1. magnesium metasilicate (space group C2/m), (1 0 0) facet, 18.5-Å-thick slab: LDA (remark: doubtful: it includes the strain energy of another functional's geometry) surface energy 0.5 J/m2
2. quartz-type germanium dioxide, (0001) facet, 9.6-Å-thick slab: PBE ionization energy 8.3 eV
3. cubic cadmium fluoride, (1 1 1) facet, 9.3-Å-thick slab: WC computed band gap 3.1 eV; vs experiment: bulk CdF2 (Fm-3m): band gap = 7.8 eV (an indirect gap, at an unstated temperature)
4. antimony trisulfide, two-dimensional structure: PBE+D3 computed band gap 1.2 eV
5. ScGaYAlN<sub>4</sub> (space group Pm), neutral yttrium-on-scandium antisite defect (YSc), 32 atoms per supercell, pure elements as reference: MACE-MPA-0 (machine-learned potential) defect formation energy 0.3 eV
6. elpasolite Cs<sub>2</sub>KScCl<sub>6</sub>, (1 1 0) facet, 11.7-Å-thick slab: PBE mean distance to the nearest neighbour 2.785 Å, distance between the film's outermost nuclei 11.10 Å, shortest distance between two atoms 2.422 Å
7. hcp Hf (space group P63/mmc), (11-20) surface, 6.4 Å film: r2SCAN computed band gap 0.0 eV; vs experiment: bulk Hf (hcp, P63/mmc): band gap = 0 eV (a metal, no gap)
8. Fe<sub>2</sub>CoNiB<sub>2</sub> (space group Fmm2), (1 1 0) facet, 3.6-Å-thick slab: PBEsol net moment 1.0 μB/atom